MS2 gives GdB12 (gadolinium dodecaboride) (#225) a calculated band-gap energy of 0.0 eV.
r2SCAN predicts that Pb2ScTaO6 (P4/mmm) has a calculated band-gap energy of 2.5 eV.
PBE+D3 predicts that SnO2 (tin dioxide) (#155) has a calculated band-gap energy of 2.1 eV. As measured, SnO2 (rutile, P42/mnm) has a band gap of 3.5 eV.
HSE06 gives a sheet of GeSc2S2Te2 (+2% biaxial strain in its plane) a calculated band-gap energy of 0.0 eV.
r2SCAN predicts that K4Li2AsP (#38) (biaxial ε∥ = -1.5%, (001) plane) has a calculated band-gap energy of 1.3 eV.
PBE0 predicts that Sc2AlGaN4 (#2) (P-1 ordering, 80% unlike pairs) has a calculated band-gap energy of 2.9 eV.
LDA gives CoNiGeSi (#26) (+5.4% shear deformation between [001] and [100]) a calculated band-gap energy of 0.0 eV.
HSE06 predicts that HfZr3O8 (#121) has a calculated band-gap energy of 5.8 eV.
r2SCAN predicts that CuAlSiSe4 (#82) has a calculated band-gap energy of 2.1 eV.
rSCAN predicts that purple plague (Al2Au) (Fm-3m) has a calculated band-gap energy of 0.0 eV. As measured, it has a band gap of 0 eV (a metal, no gap).
PBE0 gives InGa2Al3N6 (#156) (biaxial ε∥ = -2.4%, (10-10) plane) a calculated band-gap energy of 3.2 eV.
MS2 gives chalcopyrite lithium indium telluride a calculated band-gap energy of 1.8 eV. Experiment gives it a band gap of 1.5 eV (tetragonal, direct).
r2SCAN+rVV10 gives Ti2CdPb (#47) a calculated band-gap energy of 0.0 eV.
GW (G0W0@LDA) gives GeO (germanium monoxide) (#31) a calculated band-gap energy of 2.1 eV.
PBE gives Ge4Si (Imma) (-1% biaxial strain in the (010) plane) a calculated band-gap energy of 0.2 eV. Experiment gives unstrained Ge0.8Si0.2 (alloy, Fd-3m) a band gap of 0.86 eV (single crystal).
HSE06@PBE gives Li6PAs (#187) (biaxial ε∥ = +4.5%, (10-10) plane) a calculated band-gap energy of 1.2 eV.
PBE0@PBE gives RbPbI2Br (#123) a calculated band-gap energy of 2.7 eV.
PBE+D3(BJ) predicts that In2Sb2SeTe5 (#6) has a calculated band-gap energy of 0.0 eV.
LDA predicts that Sr2TiBiO6 (#123) has a calculated band-gap energy of 0.0 eV.
GW (G0W0@PBE) predicts that WS2 (tungsten disulfide) (#194) has a calculated band-gap energy of 1.4 eV. Experimentally, WS2 (P63/mmc) has a band gap of 1.4 eV (bulk, indirect).
GFN1-xTB (tight binding) predicts that a 2D form of Zr2Se3S has a calculated band-gap energy of 0.7 eV.
GW (G0W0@PBE) gives AlSb (F-43m) (+2.4% biaxial strain in the (111) plane) a calculated band-gap energy of 1.3 eV. When unstrained AlSb (sphalerite, F-43m) is measured, the band gap is 1.58 eV (300 K, indirect).
PBEsol predicts that fcc chromium has a calculated band-gap energy of 0.0 eV. In experiments on Cr (Im-3m), the band gap is 0 eV (a metal, no gap).
HSE06@PBE gives KLi2BN2 (#139) (+1.5% biaxial (110) strain at constant perpendicular cell length) a calculated band-gap energy of 4.7 eV.